tetragonal InGa<sub>5</sub>As<sub>6</sub> (space group P-4m2, No. 115) by PBEsol => average volume per atom 23.5 Å³/atom
monoclinic Sr<sub>2</sub>SeS<sub>2</sub> (space group C2/m, No. 12) by PBEsol (remark: without LO-TO splitting) => top zone-centre optical mode 259 1/cm
BaAgO2 (space group P4/mmm) by r²SCAN => calculated density 6.872 g/cc, nearest-neighbor distance averaged over all atoms 2.306 Å, a-axis length 4.273 Å, lattice parameter c 3.668 Å, average distance from Ag to its 2 nearest neighbors 2.137 Å
tetragonal Na<sub>2</sub>CdSiSe<sub>4</sub> (space group I-4, No. 82) by r²SCAN => electron effective mass m* 0.25 m0
Hg3CdSe2Te2 (space group R3m) by PET-MAD-S 1.6 (machine-learned potential) => bulk elastic modulus 42 GPa
orthorhombic AgNCO (space group Cmcm, No. 63) by r2SCAN+D3(BJ) => unit cell dimension b 10.94 Å, lattice parameter c 5.831 Å, calculated density 4.242 g/cc, nearest-neighbor distance averaged over all atoms 1.433 Å; vs observed: a = 3.88, b = 10.752, c = 5.804 Å (crystal structure redetermination, on the paper's own axes), density = 4.107 g/cm³ (orthorhombic, single crystal, X-ray density, X-ray diffraction)
tetragonal RuAu (space group P4/nmm, No. 129) by HSE06 => formation enthalpy 0.22 eV per atom
FeMo5Ge2 (space group P-4m2) by r²SCAN => formation enthalpy -0.03 eV per atom
trigonal CrTiSi<sub>2</sub>C<sub>4</sub> (space group P3m1, No. 156) by PBEsol => formation enthalpy 0.04 eV per atom
triclinic Ga<sub>3</sub>As<sub>3</sub>Te<sub>4</sub>Se<sub>2</sub> (space group P-1, No. 2) by r²SCAN => Voigt–Reuss–Hill shear modulus 28.75 GPa, modulus of elasticity (Hill average) 69.73 GPa, Poisson's ratio (Voigt–Reuss–Hill average) 0.212, longitudinal sound speed in the polycrystalline material 3.581 km/s, v<sub>t</sub> (polycrystal) 2.164 km/s, Θ<sub>D</sub> (elastic) 244.1 K
AlSnTe3 (space group P-31m), +2% biaxial strain in the (0001) plane, other dimensions held by r2SCAN+rVV10 => strain-induced change in total energy 8.898 meV/atom, average of the two in-plane principal stresses (tension taken as positive) 2.112 GPa
rhombohedral HgZn<sub>4</sub>S<sub>4</sub>Te (space group R3m, No. 160) by r²SCAN => formation enthalpy -0.70 eV per atom